Cd6S3Se2Te [Cm], -1% uniaxial strain along [100] / HSE06@PBE / calculated VBM–CBM gap 1.3 eV
MoNbSe4 [P-6m2], +1.5% (0001) biaxial strain, out-of-plane dimension fixed / DFT-PBEsol / electronic DOS in a window of about ±0.2 eV centered on the Fermi energy 0.479 states/eV per atom
LiBSe2 [P3m1], +3% isotropic strain within the (0001) plane / MACE-MPA-0 (machine-learned potential) / minimum optical phonon frequency ω_min at the Γ point (imaginary modes negative) 79.75 1/cm
Ta2Nb2CN3 [P3m1], +0.5% biaxial strain in the (0001) plane / DFT-PBE / calculated VBM–CBM gap 0.0 eV
NbYO4 [Cmmm], under 1.5 GPa pressure / DFT-PBEsol / mean atomic volume 13 Å³/atom [lab value: NbYO4 (C2/c) at ambient pressure: volume = 12.22 Å³/atom (diffraction)]
w-BN, +1.5% isotropic strain within the (10-10) plane / GFN1-xTB (tight binding) / strain-induced change in total energy 8.125 meV atom⁻¹ / average of the two in-plane principal stresses (tension taken as positive) 14.31 GPa
CaZrGa2Pb2 [Amm2] / DFT-PBE / mean atomic volume 26 Å³/atom
Cr4AlCuS8 [F-43m], -0.75% isotropic strain within the (001) plane / DFT-PBE / mean atomic volume 18 Å³/atom
TiC [Fm-3m], on the lattice of HfC / DFT (LDA) / calculated VBM–CBM gap 0.0 eV
Bi [Fm-3m] / PBEsol+SOC / electronic DOS in a window of about ±0.2 eV centered on the Fermi energy 0.652 states/eV per atom / mean Fermi velocity ⟨vF⟩ 11.39 10⁵ m/s
MnRh [Pm-3m], -1% biaxial strain in the (001) plane / DFT-PBE / magnetic moment per atom 2.0 Bohr magnetons per atom
Al2YLuO6 [R32], under 1.5 GPa pressure / DFT-r2SCAN / mean atomic volume 10 Å³/atom
SnF2 [P4_12_12], uniaxial strain ε = +0.8% along [100] / DFT-PBE / strain-induced change in total energy 0.024 meV atom⁻¹ / tension-positive uniaxial stress 0.069 GPa
ZnCrTe2 [R-3m] / DFT-PBEsol (remark: not the ground state) / magnetic moment per atom 0.8 Bohr magnetons per atom
AlGaIn2P4 [P3m1] / DFT-PBE / mass per unit volume 3.963 g/cm3 / nearest-neighbor distance averaged over all atoms 2.449 Å / unit cell dimension a 4.041 Å / unit cell dimension c 13.34 Å / mean bond length between the P site and its 4 nearest neighbours 2.485 Å
stishovite (SiO2), under 5 GPa pressure / DFT-PBE / G_Hill 208.3 GPa / VRH-averaged elastic modulus E 505.9 GPa / elastic constant C11 420.5 GPa / elastic constant C12 198.9 GPa / elastic constant C13 190.6 GPa [lab value: SiO2 (P42/mnm) at ambient pressure: shear modulus = 220 GPa (ultrasonic sound velocities); SiO2 (stishovite (rutile structure), P42/mnm) at ambient pressure: C11 = 453 GPa (298 K), C12 = 211 GPa (298 K), C13 = 203 GPa (298 K); SiO2 (stishovite, P42/mnm) at ambient pressure: Young's modulus = 536.2 GPa]